[r²SCAN+rVV10] Ag16Cd7GaMoSi7Te8Se24 [Cm] (remark: the magnetic order is undecided): magnetization M = 0.00 Bohr magnetons per atom
[r2SCAN] TaW2Pt(0 0 1) surface [P4/nmm] (remark: on (001), next to Pt): dissociative adsorption barrier of gas-phase H2O (r2SCAN) = 0.18 eV, DFT-r2SCAN reaction barrier for H2O dissociation from the adsorbed molecular precursor = 0.75 eV, r²SCAN transition state energy for dissociative chemisorption of H2O = 0.18 eV, r2SCAN dissociative adsorption energy of H2O (adjacent fragments) = -0.61 eV
[r2SCAN] Nb5N6 [Cmmm]: density = 7.34 g cm⁻³, ΔE vs. competing phases = 100 meV per atom, crystal binding energy relative to isolated atoms = 6.72 eV/atom, N(E_F) = 0.33 per eV per atom
[the study of a magnetic slab (r²SCAN)] CuMnS2 [R3m]: surface enhancement of the magnetic moment of the most magnetic element = -0.13 μB
[r2SCAN] Ta48Ge15S [P1]: magnetization M = 0.00 Bohr magnetons per atom
[r2SCAN] Ti8N7 [Fm-3m]: E_form = -1.86 eV/atom
[a calculation of Ce³⁺'s light (PBEsol ΔSCF and a learned potential's force constants)] CaGd2Al4SiO12 [I41/acd]: width of each of the two Ce³⁺ emission bands at room temperature = 231 meV
[r²SCAN+rVV10] Hg3Cd8MoTe8Se4(0 1 0) surface [Cm]: specific surface energy = 0.33 J/m²
[r2SCAN] Sc7Ti22TaW3N33 [Cm]: E_form = -1.80 eV/atom
[r²SCAN+rVV10] Ge3Si5 [P-3m1]: magnetization M = 0.00 Bohr magnetons per atom
[r²SCAN+rVV10] NiAs-type MgTe [P63/mmc], no spin: calculated energy gap = 1.38 eV [observed: MgTe (phase not stated): band gap 3.6 eV]
[r²SCAN+rVV10] Cs7K2Ag3As2I6 [R-3m]: E_form = -1.18 eV/atom
[r2SCAN] Hf3Ti [P-6m2], slab: large (remark: −0.12 eV and −0.41 eV on other faces): E_ads(Cl) − E_ads(OH) (r²SCAN) = -0.13 eV
[the study of adsorption in BEEF-vdW (on RPBE's structures)] Pd3Au3Zn2Al4(0 1 0) surface [Immm], slab: large: Bayesian error estimate σ for the adsorption energy of hydrogen (BEEF-vdW) = 0.12 eV, BEEF-vdW ensemble spread in ΔE_ads(CO) = 0.12 eV, σ_BEEF-vdW(ΔE_ads(H) − ΔE_ads(CO)) = 0.07 eV
[r2SCAN] Ba2Ir3O9 [P-62c]: density = 7.58 g cm⁻³, crystal binding energy relative to isolated atoms = 5.12 eV/atom
[r²SCAN+U+rVV10] CuPd(HCO3)(NO3)3(1 1 0) surface [P21] (remark: perhaps lowered by a distortion): specific surface energy = 0.31 J/m²
[r2SCAN] Ca13Pb2Ti15Tc2O48(0 1 -1) surface [P1]: specific surface energy = 1.17 J/m²
[r²SCAN+rVV10] IrZnAl2 [Fm-3m]: E_form = -0.46 eV/atom
[the Wannier-Mott model (on r²SCAN's masses and permittivity)] Zr5O6S4 [I4/mmm] (remark: by the Wannier-Mott model): calculated excitonic binding energy entering the optical bandgap = 0.05 eV
[HSE06] MgAl2N2 [R-3m]: calculated smallest direct gap = 2.37 eV
[r2SCAN] Hf12Ti35Be [Amm2]: E_form = 0.04 eV/atom
[r2SCAN] SrLaAlTiO6 [F-43m]: mean atomic volume = 11.3 Å^3/atom
[r²SCAN+U ΔSCF, scaled to measurement] Cs2CaH4 [I4/mmm]: estimated energy of the first Ce³⁺ 4f–5d absorption band = 2.27 eV
[HSE06] La3SbO7 [Cmcm]: calculated smallest direct gap = 5.05 eV, density = 6.56 g cm⁻³, ΔE vs. competing phases = -60 meV per atom
[r2SCAN] Cs2Li2CuGaSe4(0 1 0) surface [C222] (remark: may be polar): specific surface energy = 0.82 J/m²
[r2SCAN] Ca2PtGa3 [Cm], (001) surface: specific surface energy = 0.81 J/m²
[r2SCAN] Ca2TiO4 [P21/c]: E_form = -3.33 eV/atom
[r2SCAN] LaPt2B2C [I4/mmm]: magnetization M = 0.00 Bohr magnetons per atom
[r²SCAN+rVV10] ZrTaOs2(3 3 1) surface [Fm-3m]: WF = 3.91 eV
[r2SCAN] KW19N30 [Amm2]: E_form = -0.45 eV/atom
[r2SCAN] Pt5SnBi [I4/mmm]: mean atomic volume = 17.6 Å^3/atom
[r²SCAN+rVV10] Hf3SnS8 [P-3m1]: magnetization M = 0.00 Bohr magnetons per atom